First-principles data

| Compound | Space group | Theory | Remark | Result | experimental value |
|---|---|---|---|---|---|
| CsFeO2 | P21 | r2SCAN+U | - | largest atomic moment 3.72 μB; magnetisation 0.00 T; lead of parallel spins over the best other order -307 meV per magnetic atom | CsFeO2 (Pbca): ordered moment = 3.9 μB (for Fe, neutron powder diffraction) |
| SnNi2O4 | Cmmm | r2SCAN+U | - | largest atomic moment 1.69 μB; magnetisation 0.00 T; lead of parallel spins over the best other order -86 meV per magnetic atom | - |
| ZnCr2Sc | P4/nmm | r²SCAN | - | largest atomic moment 2.94 μB; magnetisation 0.00 T; size of the spin polarisation at Fermi level 0.00 % | - |
| FeN | P63mc | r²SCAN | - | largest atomic moment 3.23 μB; magnetisation 0.00 T; lead of parallel spins over the best other order -450 meV per magnetic atom | - |
| Cd2Zn3O5 | P3m1 | r²SCAN | - | largest atomic moment 0.25 μB; magnetisation 0.01 T; size of the spin polarisation at Fermi level 62 %; lead of parallel spins over the best other order 22 meV per magnetic atom | - |
| BaCaRe2O6 | Pmc21 | HSE | - | largest atomic moment 1.28 μB; magnetisation 0.00 T; lead of parallel spins over the best other order -404 meV per magnetic atom | - |
| Ti2Si2O7 | C2/c | r2SCAN+U | - | largest atomic moment 0.71 μB; magnetisation 0.00 T; lead of parallel spins over the best other order -3 meV per magnetic atom | - |
| V3Sn2S6 | R-3 | r²SCAN | - | largest atomic moment 2.30 μB; magnetisation 0.00 T; lead of parallel spins over the best other order -109 meV per magnetic atom | - |
| Bi3WO7 | C2 | r2SCAN+U | - | largest atomic moment 0.38 μB; magnetisation 0.00 T; lead of parallel spins over the best other order -5 meV per magnetic atom | - |
| MnCrAsF | Pmmn | r2SCAN+rVV10 | - | largest atomic moment 4.34 μB; magnetisation 0.02 T; size of the spin polarisation at Fermi level 1 %; lead of parallel spins over the best other order -105 meV per magnetic atom | - |
| NbFe2Sb | P21/c | r2SCAN+rVV10 | - | largest atomic moment 2.85 μB; magnetisation 0.00 T; size of the spin polarisation at Fermi level 0.00 %; lead of parallel spins over the best other order -76 meV per magnetic atom | - |
| KCo2Te2 | Cmcm | r²SCAN | - | largest atomic moment 2.03 μB; magnetisation 0.00 T; lead of parallel spins over the best other order -43 meV per magnetic atom | - |
| NiLiO2 | I41/a | HSE | - | largest atomic moment 0.86 μB; magnetisation 0.00 T; lead of parallel spins over the best other order -1 meV per magnetic atom | - |
| Zn2Cr3N | P4132 | r²SCAN | the magnetic order is undecided | largest atomic moment 2.47 μB; magnetisation 0.48 T; size of the spin polarisation at Fermi level 40 %; lead of parallel spins over the best other order -360 meV per magnetic atom | - |
| MnSiO3 | R-3 | r2SCAN+U | - | largest atomic moment 4.12 μB; magnetisation 0.00 T; lead of parallel spins over the best other order -70 meV per magnetic atom | - |
| AuMnGe | Cmcm | r²SCAN | - | largest atomic moment 4.02 μB; magnetisation 0.00 T; size of the spin polarisation at Fermi level 0.00 %; lead of parallel spins over the best other order -19 meV per magnetic atom | - |
| Fe4S3 | Cmcm | r2SCAN+rVV10 | - | largest atomic moment 2.93 μB; magnetisation 0.00 T; size of the spin polarisation at Fermi level 0.00 % | - |
| YPtCrO5 | P212121 | r2SCAN+U | the magnetic order is undecided | largest atomic moment 2.40 μB; magnetisation 0.40 T; lead of parallel spins over the best other order -1 meV per magnetic atom | - |
| Fe6Ca5O14 | Cm | r²SCAN | - | largest atomic moment 3.58 μB; magnetisation 0.00 T; lead of parallel spins over the best other order -228 meV per magnetic atom | - |
| Fe2OCl4 | Cmc21 | r2SCAN+U+rVV10 | - | largest atomic moment 3.57 μB; magnetisation 0.00 T; lead of parallel spins over the best other order -201 meV per magnetic atom | - |
| Li2YSc6ZrV2N11 | Pm | r²SCAN | - | largest atomic moment 1.36 μB; magnetisation 0.07 T; size of the spin polarisation at Fermi level 30 %; lead of parallel spins over the best other order -60 meV per magnetic atom | - |
| L21 Fe2CrGa | Fm-3m | GGA-PBEsol | - | largest atomic moment 1.07 μB; magnetisation 0.26 T; size of the spin polarisation at Fermi level 96 %; lead of parallel spins over the best other order 7 meV per magnetic atom | saturation moment per atom = 0.65 μB (L2_1) |
| MgAg4CaO4 | P-1 | r²SCAN | the magnetic order is undecided | largest atomic moment 0.40 μB; magnetisation 0.00 T; size of the spin polarisation at Fermi level 0.00 %; lead of parallel spins over the best other order -1 meV per magnetic atom | - |
| Al2CoMn | I4/mmm | r²SCAN | - | largest atomic moment 3.12 μB; magnetisation 0.00 T; size of the spin polarisation at Fermi level 0.00 %; lead of parallel spins over the best other order -46 meV per magnetic atom | - |
| Ir2CoS5 | C2/c | r2SCAN+rVV10 | - | largest atomic moment 0.81 μB; magnetisation 0.09 T; size of the spin polarisation at Fermi level 96 %; lead of parallel spins over the best other order 22 meV per magnetic atom | - |
| MnMo2Hf | P3m1 | r²SCAN | - | largest atomic moment 3.97 μB; magnetisation 0.21 T; size of the spin polarisation at Fermi level 5 %; lead of parallel spins over the best other order -99 meV per magnetic atom | - |
| Al2RhFe | P4/mmm | r²SCAN | - | largest atomic moment 2.14 μB; magnetisation 0.00 T; size of the spin polarisation at Fermi level 0.00 %; lead of parallel spins over the best other order -49 meV per magnetic atom | - |
| Ti2HfO5 | C2/m | r2SCAN+U | - | largest atomic moment 0.65 μB; magnetisation 0.00 T | - |
| WMnBa4LiTeO12 | R3m | r2SCAN+U | - | largest atomic moment 4.20 μB; magnetisation 0.00 T; lead of parallel spins over the best other order -8 meV per magnetic atom | - |
| FeMnGe | Pnma | r²SCAN | - | largest atomic moment 3.37 μB; magnetisation 1.58 T; size of the spin polarisation at Fermi level 8 %; lead of parallel spins over the best other order 99.6 meV per magnetic atom | - |
| VMoS4F | P1 | r2SCAN+rVV10 | the magnetic order is undecided | largest atomic moment 1.65 μB; magnetisation 0.11 T; size of the spin polarisation at Fermi level 17 %; lead of parallel spins over the best other order 0.0 meV per magnetic atom | - |
| Mo2ZrO5 | C2/c | r²SCAN | - | largest atomic moment 0.77 μB; magnetisation 0.00 T; lead of parallel spins over the best other order -29 meV per magnetic atom | - |